Computed values

[r²SCAN+U] V2MgPbO8 in C2/m, no. 12: ρ = 4.84 g/cm^3, energy relative to competing phases = 28 meV per atom
[r²SCAN+rVV10] Tl3CdICl4 in C2/m, (100) surface: ionization energy = 5.55 eV
[DFT (r2SCAN)] MoYN2 in Pnma, no. 62: K0 = 225 GPa
[TASK] B8O in R3m: theoretical band-gap energy = 2.63 eV
[DFT (r2SCAN)] Mg7CaO8 in Fm-3m, no. 225: K0 = 157 GPa
[r²SCAN+rVV10] Al2KO2N in Amm2, no. 38: net magnetization = 0.00 μB per atom
[DFT (r2SCAN)] CsSc2PaS4 in P63/mmc: formation energy = -1.93 eV per atom
[HSEsol] RuNbAs in F-43m, no. 216: theoretical band-gap energy = 0.96 eV
[DFT (r2SCAN)] Pd5La in P6/mmm, no. 191, (20-21) facet: surface energy = 1.43 J/m^2
[hybrid DFT (HSE06)] (CH4)8(CS2) in P1, no. 1: theoretical lowest direct bandgap = 4.75 eV
[hybrid DFT (HSE06)] CuBaSF in P4/nmm, no. 129: theoretical band-gap energy = 2.83 eV [experiment: band gap = 3.2 eV (optical measurement)]
[DFT (r2SCAN)] WSnO4 in C2/c, no. 15: ρ = 6.82 g/cm^3, energy relative to competing phases = 75 meV per atom, cohesion energy = 5.71 eV per atom